Calculated properties

Fe4Co intermetallic (I4/m) | PBE | length of lattice vector a 6.374 Å | length of lattice vector c 2.848 Å | ρ 8.102 g/cm3 | nearest-neighbor distance averaged over all atoms 2.459 Å | mean bond length at the Fe site for 8-fold coordination 2.470 Å
Pb3SnSeTe3 (P4/mmm) | PBE | length of lattice vector a 4.558 Å | length of lattice vector c 12.91 Å | ρ 7.443 g/cm3 | nearest-neighbor distance averaged over all atoms 3.178 Å | shortest interatomic distance 3.131 Å
galena (PbS) (Fm-3m), arsenic atom occupying a sulfur lattice site, on 1 of 16 sublattice sites | PBE | length of lattice vector a 6.001 Å | doped-site bond distance d_avg, averaged over the 6 nearest neighbours 2.974 Å | atomic volume change ΔΩ/Ω0 -0.578 %
Li4SrN2 (I41/amd) | PBEsol | length of lattice vector a 3.783 Å | length of lattice vector c 26.68 Å | ρ 2.495 g/cm3 | nearest-neighbor distance averaged over all atoms 2.054 Å | shortest interatomic distance 1.894 Å; vs expt.: a = 3.822, c = 27.042 Å
molybdenum selenide (MoSe2) (P63/mmc), iron atom occupying a molybdenum lattice site, biaxial ε∥ = -2% on (0001), doping level 1/8 | PBE+D3(BJ) | length of lattice vector a 3.213 Å | length of lattice vector c 12.78 Å | doped-site bond distance d_avg, averaged over the 6 nearest neighbours 2.445 Å | atomic volume change ΔΩ/Ω0 -0.357 %
Fe (Cmcm) | PBEsol (remark: doubtful) | length of lattice vector a 2.429 Å | cell parameter along the b axis 4.205 Å | length of lattice vector c 3.836 Å | ρ 9.470 g/cm3 | nearest-neighbor distance averaged over all atoms 2.375 Å | mean bond length at the Fe site for 12-fold coordination 2.402 Å; vs expt.: Fe (cubic): density 7.9 g/cm³
wurtzite CuCl | r2SCAN | length of lattice vector a 3.764 Å | length of lattice vector c 6.266 Å | ρ 4.277 g/cm3 | nearest-neighbor distance averaged over all atoms 2.301 Å | shortest interatomic distance 2.301 Å; vs expt.: a = 3.91, c = 6.42 Å (high-temperature form, above 412 C); CuCl (nantokite, F-43m): density 4.136 g/cm³ (synthetic)
niobium iron phosphide (NbFeP) (F-43m), tellurium atom occupying a phosphorus lattice site, doped with 25% tellurium | r2SCAN | length of lattice vector a 5.637 Å | doped-site bond distance d_avg, averaged over the 4 nearest neighbours 2.495 Å | atomic volume change ΔΩ/Ω0 6.097 %
ilmenite-type LiAsO3 (R-3) | r2SCAN | length of lattice vector a 4.816 Å | length of lattice vector c 14.12 Å | ρ 4.561 g/cm3 | nearest-neighbor distance averaged over all atoms 1.858 Å | mean bond length at the As site for 6-fold coordination 1.840 Å; vs expt.: a = 4.808, c = 14.21 Å (diffraction); LiAsO3 (C2/c): density 3.66 g/cm³ (single crystal, pycnometry)
Si3GeO8 (P1) | PBE | length of lattice vector a 5.007 Å | cell parameter along the b axis 7.146 Å | length of lattice vector c 7.250 Å
2H-MoTe2 | rev-vdW-DF2 | length of lattice vector a 3.549 Å | length of lattice vector c 14.10 Å | ρ 7.580 g/cm3 | nearest-neighbor distance averaged over all atoms 2.739 Å | average interlayer spacing 7.051 Å; vs expt.: a = 3.519, c = 13.964 Å (2H, slightly Te-deficient, MoTe2-x with x 0.01 to 0.1), density 7.7 g/cm³ (hexagonal, 298 K)
magnesium zinc sulfide (MgZn2S3) (Cc) | LDA | length of lattice vector a 6.611 Å | cell parameter along the b axis 11.49 Å | length of lattice vector c 6.599 Å | ρ 3.528 g/cm3 | nearest-neighbor distance averaged over all atoms 2.317 Å | β (conventional cell) 109.3 degrees
aluminum gallium nitride (AlGaN2) (P3m1), silicon atom occupying a gallium lattice site, on 1 of 9 sublattice sites | r2SCAN | length of lattice vector a 3.145 Å | length of lattice vector c 5.097 Å | doped-site bond distance d_avg, averaged over the 4 nearest neighbours 1.773 Å | atomic volume change ΔΩ/Ω0 -0.025 %
rubidium palladium carbide (Rb2PdC2) (P-3m1), boron atom occupying a carbon lattice site, biaxial ε∥ = -0.75% on (0001), doping level 1/12 | PBE | length of lattice vector a 5.415 Å | length of lattice vector c 5.325 Å | d_avg (doped site to nearest atom) 1.413 Å | atomic volume change ΔΩ/Ω0 0.447 %
molybdenum boride (MoB4) (Immm) | PBEsol | length of lattice vector a 2.941 Å | cell parameter along the b axis 4.950 Å | length of lattice vector c 5.757 Å | ρ 5.517 g/cm3 | nearest-neighbor distance averaged over all atoms 1.860 Å | shortest interatomic distance 1.774 Å; vs expt.: MoB4 (hexagonal): density 6.18 g/cm³ (theoretical density)
Li2Ag3Au3 (P-6m2), Ga substituting for Li (site 2 of 2), 25% Ga | PBEsol | length of lattice vector a 5.625 Å | length of lattice vector c 4.722 Å | doped-site bond distance d_avg, averaged over the 12 nearest neighbours 2.842 Å | atomic volume change ΔΩ/Ω0 0.629 %